DFT results

SCAN predicts that AlInAs₂ (Pmn2₁, no. 31) has a theoretical direct band gap of 1.000 eV.

DFT-PBE gives rhombohedral germanium(II) telluride a theoretical direct band gap of 0.765 eV.

DFT-HSE06 gives ScPb2TaO6 (Pmm2) a theoretical direct band gap of 3.797 eV.

GW (G₀W₀@PBE) gives Li2ClI (R-3m) (-3.6% biaxial strain in the (10-10) plane) a theoretical direct band gap of 5.044 eV.

revPBE+D3(BJ) predicts that tetragonal BiOCl (P4/nmm) (+4.5% uniaxial strain along [110]) has a theoretical direct band gap of 2.312 eV. As measured, unstrained BiOCl (P4/nmm) has a smallest direct gap of 3.5 eV (298 K, optical absorption).

GW (G₀W₀@PBE) predicts that ScNbO4 (P-4m2) (at 4 GPa) has a theoretical direct band gap of 3.268 eV. In the lab, ScNbO4 (monoclinic wolframite-type, P2/c) at ambient pressure shows a band gap of 4.8 eV (powder, UV-vis diffuse reflectance).

DFT-PBE predicts that scandium(III) nitride (ScN) (P6₃mc, no. 186) (constrained to the InN lattice) has a theoretical direct band gap of 2.904 eV. In the lab, unstrained ScN (rock-salt, Fm-3m) shows a smallest direct gap of 2.1 eV.

DFT-HSE06 predicts that BiTl₂SbS₄ (C2/m, no. 12) ([100]–[010] shear strain: +1.5%) has a theoretical direct band gap of 0.412 eV.